Calculated properties

We ran SCAN on Li2Be2AsSb (P-6m2) and found that its theoretical Eg^dir is 1.729 eV.
We ran DFT (LDA) on ordered Hf0.5Ti0.5N (C2/m) (remark: doubtful: it includes the strain energy of another functional's geometry) and found that its heat of formation is -2.15 eV atom⁻¹.
We ran DFT-PBEsol on Ir1 Si4 Ti3 (Pm) (-0.5% equibiaxial strain in (001)) and found that its volume per atom is 14.1 Å³ per atom.
When B2 Cd1 O6 Zr1 (R-3) (+1% equibiaxial strain in (0001)) is calculated with DFT-PBEsol, the average electron effective mass is 0.58 m_e.
We ran SevenNet-0 (machine-learned potential) on In6 Ir1 O8 Sn2 (Fm-3m) (remark: without LO-TO splitting) and found that its top zone-centre optical mode is 520 cm^-1.
When B1 Ga2 P3 (Imm2) (+3% equibiaxial strain in (001)) is calculated with DFT-PBEsol (remark: without LO-TO splitting), the top zone-centre optical mode is 667 cm^-1.
When Fe1 Ni4 Se8 Y1 (F-43m) (under 4.5 GPa) is calculated with DFT-PBEsol, the net magnetic moment μ is 0.05 μB per atom.
We ran PW91 on C2 V1 Zr1 (R-3m) and found that its volume per atom is 10.9 Å³ per atom.
We ran DFT-PBE on C2 Si1 Ti1 (P63mc) and found that its heat of formation is -0.12 eV atom⁻¹.
When Mg1 Mn6 Sn6 (P6/mmm) (+2% equibiaxial strain in (0001)) is calculated with DFT-PBEsol, the volume per atom is 17.4 Å³ per atom.
We ran DFT-PBEsol on Nb2CSi (R-3m) and found that its volume per atom is 13.9 Å³ per atom.
When LaYAl2O6 (I-42m) (+2% biaxial strain in the (100) plane) is calculated with DFT-PBEsol, the theoretical Eg^dir is 3.414 eV.
We ran MACE-MPA-0 (machine-learned potential) on Bi1 O7 Sb1 Y2 (Imma) (remark: without LO-TO splitting) and found that its top zone-centre optical mode is 798 cm^-1.
When KSnS2 (R-3m) is calculated with DFT-PBEsol, the volume per atom is 24.8 Å³ per atom. Measurements on it find a volume of 24.89 Å³/atom (diffraction).
We ran revTPSS on Hf1 O4 V1 (P-4m2) and found that its maximum local spin moment is 1.033 μB.
We ran DFT-r2SCAN on Si2 Sn1 (P3m1) and found that its Debye temperature derived from elastic moduli is 397.8 K.